BeCdSn2P4 (space group I-4) by PET-OMAD-S (machine-learned potential) (remark: without LO-TO splitting) => highest Γ-point phonon frequency 541 1/cm
CaLi2InS4 (space group I-42m) by BEEF-vdW => formation energy -1.14 eV atom⁻¹
Rh2AgZn3 (space group P4/mmm) by r²SCAN => ρph(300 K) in the ab plane 5.416 μΩ-cm, ρph(300 K) along c 7.708 μΩ-cm, electron-phonon mass enhancement parameter λ 0.143, average distance an electron travels between collisions at 300 K 26.06 nm
LaInSi2 (space group P-3m1) by r²SCAN => DOS near EF (about ±0.4 eV) 0.315 states/eV per atom
B4AlSb3As2 (space group Imm2) by PET-MAD-S 1.6 (machine-learned potential) (remark: without LO-TO splitting) => highest Γ-point phonon frequency 634 1/cm
TeO2 (space group Fdd2), under biaxial strain of +3% in the (001) plane by r²SCAN (remark: without LO-TO splitting) => highest Γ-point phonon frequency 758 1/cm [experiment: TeO2 (P41212): highest zone-centre phonon 786 cm⁻¹ (at 85 K, by Raman scattering, on a single crystal)]
GaNbO4 (space group I-4), [110] axis strained by +2%, remaining dimensions unchanged by LDA => total energy per atom referenced to zero strain 2.869 meV atom⁻¹, σ_uniaxial (tensile > 0) 2.111 GPa
BaCaPt2N2 (space group P-4m2) by r2SCAN+SOC => volume per atom 18.8 Å³ per atom
TaSi (space group Immm) by PBEsol => volume per atom 16.1 Å³ per atom
ScPd2Ag (space group P4/mmm) by WC => calculated bandgap energy 0.00 eV
LaYO4 (space group P1), under biaxial strain of +4.5% in the (010) plane by r2SCAN+rVV10 => volume per atom 14.8 Å³ per atom
CsKTe (space group R-3m) by PBEsol => Hill shear modulus 5.34 GPa, Hill Young's modulus EH 13.96 GPa, single-crystal elastic constant C11 18.16 GPa, single-crystal elastic constant C12 8.01 GPa, single-crystal elastic constant C13 9.02 GPa
Ta5W3 (space group Cmmm) by MS-PBEl => DOS near EF (about ±0.2 eV) 0.891 states/eV per atom
Be4CdZn3S8 (space group P3m1) by PBEsol => volume per atom 17.2 Å³ per atom
Au2In5Sn3 (space group P1) by PET-OMat-S (machine-learned potential) => Hill shear modulus 10.00 GPa, Hill Young's modulus EH 27.95 GPa, highest Γ-point phonon frequency of the simulation cell 131.1 1/cm, E_mix (ref. AuSn4 and AuIn4, both Ccce) -4.851 meV atom⁻¹, isotropic Poisson ratio (VRH) 0.398, polycrystalline P-wave velocity 2.635 km s⁻¹
KCuS (space group P63/mmc) by HSE06 => formation energy -0.83 eV atom⁻¹